First-principles data

LDA run on BaSrCo4P8 (P4/mmm) finished: density of states within about 0.4 eV of the Fermi level = 0.559 states/eV per atom
PBEsol run on EuCuSCl (No. 129) finished: energy of formation = -1.4 eV/atom
MACE-MPA-0 (machine-learned potential) run on Pb3SnSSe3 (No. 8) finished: lowest optical phonon at the zone centre (negative if imaginary) = 15.88 cm⁻¹
OFR2 run on Ni4GeSi3 (No. 99) finished: density of states within about 0.2 eV of the Fermi level = 0.297 states/eV per atom
PBEsol run on Sn3S (Pmm2) finished: volume = 26 Å³/atom
r2SCAN run on intermetallic TaCo (No. 71) finished: density of states within about 0.2 eV of the Fermi level = 0.697 states/eV per atom, shear modulus (Hill average) = 86.79 GPa, Young's modulus (Hill average) = 233.1 GPa, energy relative to the Pnma structure = 50.26 meV/atom, Poisson's ratio (Hill average) = 0.343, longitudinal speed of sound in a polycrystal = 5.081 km/s
HSE06 run on intermetallic WNi2 (No. 139), in the NbNi2 lattice finished: density of states within about 0.2 eV of the Fermi level = 0.208 states/eV per atom, mean Fermi velocity = 3.354 10⁵ m/s, shear modulus (Hill average) = 77.52 GPa, Young's modulus (Hill average) = 206.9 GPa, elastic constant C11 = 251.0 GPa, elastic constant C12 = 213.6 GPa
r2SCAN run on Ba2Sr2Se3Te (No. 47), biaxially strained by +2% in the (001) plane, cell otherwise fixed finished: calculated smallest direct gap = 2.334 eV
r2SCAN run on intermetallic VGa4 (No. 229) finished: net moment = 0.2 μB/atom
PET-OMAD-S (machine-learned potential) run on Al3Ga3S6TeSe2 (Cm), +2% biaxial strain in the (001) plane finished: energy relative to the unstrained cell = 4.044 meV/atom, mean in-plane stress, positive in tension = 1.367 GPa
GAM run on Cd2HgO3 (cadmium mercury oxide) (No. 44) finished: energy of formation = -0.6 eV/atom
r2SCAN run on Hf2ZrVMn2Si4 (Cm) finished: lattice constant a = 9.560 Å, lattice constant b = 3.908 Å, lattice constant c = 9.284 Å, density = 7.875 g/cm³, mean distance to the nearest neighbour = 2.429 Å, β of the conventional cell = 118.7 °
r2SCAN run on HfZrMo4O16 (Pm), +0.8% biaxial strain in the (001) plane finished: longest distance from Mo to its first shell of neighbours = 1.815 Å, strain normal to the (001) plane = -0.541 %
EAM (force field) run on intermetallic CoPdNi4 (No. 6) (remark: without LO-TO splitting) finished: top optical phonon = 299 cm-1
rSCAN run on intermetallic PtCuGaAl (No. 216) finished: volume = 14 Å³/atom
PBEsol run on intermetallic WPt2Co (No. 63), at 4 GPa finished: volume = 14 Å³/atom
LDA run on SrCuSeF (P4/nmm) finished: calculated band gap = 1.4 eV; vs experiment: SrCuSeF (P4/nmm): optical gap 2.8 eV (at an unstated temperature, by optical transmission, on a film)
PBEsol run on Hf2OCl5 (I4/mmm) finished: density of states within about 0.2 eV of the Fermi level = 0.312 states/eV per atom
AM05 run on body-centered cubic silver finished: volume = 17 Å³/atom; vs experiment: Ag (Fm-3m): volume 16.87 Å³/atom (diffraction)
HSE03 run on Cs4SnPb3Br12 (cesium tin lead bromide) (No. 87) finished: calculated smallest direct gap = 1.955 eV
B3LYP run on Cd2Mg6S5Te3 (P3m1), +1% biaxial strain in the (0001) plane, other dimensions held finished: calculated band gap = 1.8 eV
PBEsol run on Pb3CdSe4 (P4/mmm) finished: bulk modulus = 55 GPa
LDA run on La2AlSi (lanthanum aluminum silicide) (No. 38) finished: density of states within about 0.2 eV of the Fermi level = 0.813 states/eV per atom
r2SCAN run on TlInSe2 (thallium indium diselenide) (No. 140), in the TlInTe2 lattice finished: mean distance to the nearest neighbour = 2.907 Å, mean distance from the Se site to its 2 nearest neighbours = 2.662 Å